DFT results

## beta-silicon carbide, biaxially strained by +4.5% in the (001) plane
DFT-PBEsol results
V/N: 10.9 Å^3/atom
experiment: unstrained SiC (F-43m): volume 10.35 Å³/atom (diffraction)

## trigonal Te (P3121), -0.75% uniaxial strain along [11-20]
PBE+rVV10L results
V/N: 33.3 Å^3/atom
experiment: unstrained Te (P3221): volume 33.77 Å³/atom (diffraction)

## rhombohedral GeSb2Se2Te2 (No. 166), biaxially strained by +3% in the (0001) plane
DFT-r2SCAN results
V/N: 28.0 Å^3/atom

## Ru2N (R-3m)
PET-MAD-S 1.6 (machine-learned potential) results
V/N: 10.9 Å^3/atom

## monoclinic SnPb2Hg (No. 8), 6 GPa
DFT-PBEsol results
V/N: 25.0 Å^3/atom

## orthorhombic Mo3WS8 (No. 44), biaxially strained by +3% in the (010) plane
PET-OMat-S+D3(BJ) (machine-learned potential) results
V/N: 18.4 Å^3/atom

## Si2C3 (R3m), at 9 GPa
PET-MAD-S 1.6 (machine-learned potential) results
V/N: 9.0 Å^3/atom

## orthorhombic NiSi (nickel monosilicide) (No. 59), +1.2% uniaxial strain parallel to [010]
DFT-r2SCAN results
V/N: 11.3 Å^3/atom
experiment: unstrained NiSi (Pnma): volume 12.09 Å³/atom (diffraction)

## orthorhombic Ti2CaSrO6 (No. 63)
PET-MAD-S 1.6 (machine-learned potential) results
V/N: 11.5 Å^3/atom

## tetragonal SnCdTe2 (No. 99)
rev-vdW-DF2 results
V/N: 32.0 Å^3/atom

## monoclinic HfWS4 (No. 11), 6 GPa
PBE+D3(BJ) results
V/N: 17.9 Å^3/atom

## tetragonal SnGeO2 (No. 99)
DFT (LDA) results
V/N: 14.9 Å^3/atom

## monoclinic Zr5HfN6 (No. 12)
DFT-PBEsol results
V/N: 11.7 Å^3/atom

## monoclinic NiFeSi2 (No. 4), biaxially strained by -3% in the (001) plane
MACE-MPA-0 (machine-learned potential) results
V/N: 10.4 Å^3/atom

## BaAl2SnO6 (R32)
SevenNet-l3i5 (machine-learned potential) results
V/N: 11.4 Å^3/atom

## hexagonal Tl3ScC3 (No. 194)
DFT-r2SCAN results
V/N: 17.1 Å^3/atom

## rhombohedral Zn3MgO4 (No. 160)
DFT-PBEsol results
V/N: 11.9 Å^3/atom

## rhombohedral chromium(III) chloride, -2.25% uniaxial strain parallel to [11-20]
r2SCAN+rVV10 results
V/N: 21.8 Å^3/atom
experiment: unstrained CrCl3 (P3212): volume 22.60 Å³/atom (diffraction)

## TlMnF3 (Pm-3m)
MACE-MPA-0 (machine-learned potential) results
remark: not the ground state
V/N: 16.2 Å^3/atom

## rhombohedral GeBiSbTe4 (No. 166), +2% uniaxial strain parallel to [1-100]
rVV10 results
V/N: 33.5 Å^3/atom

## CoVS4 (Cmmm)
MACE-MPA-0 (machine-learned potential) results
V/N: 16.0 Å^3/atom

## orthorhombic Ta4CN3 (No. 65)
DFT-PBE results
V/N: 10.9 Å^3/atom

## tetragonal GaIn5P6 (No. 115)
PET-OMat-S+D3(BJ) (machine-learned potential) results
V/N: 24.6 Å^3/atom

## orthorhombic TaHf2ZrSi8 (No. 21)
DFT-r2SCAN results
V/N: 15.7 Å^3/atom

## tetragonal AlSc3N4 (No. 123)
DFT-r2SCAN results
V/N: 10.7 Å^3/atom

## WNbS2Te2 (P3m1)
rVV10 results
V/N: 23.3 Å^3/atom

## MoRu (Pm-3m)
DFT-PBE results
V/N: 15.1 Å^3/atom

## RuMnO4 (Pmmm)
SevenNet-l3i5 (machine-learned potential) results
V/N: 10.4 Å^3/atom

## monoclinic NiCo2RuSi8 (No. 8)
DFT-PBE results
V/N: 13.5 Å^3/atom

## orthorhombic NbNH (No. 31)
DFT-PBEsol results
V/N: 9.2 Å^3/atom

## cubic gallium arsenide
DFT (LDA) results
V/N: 22.3 Å^3/atom
experiment: volume 22.59 Å³/atom (diffraction)

## tetragonal TiZrCaSrO6 (No. 112)
DFT (LDA) results
V/N: 12.0 Å^3/atom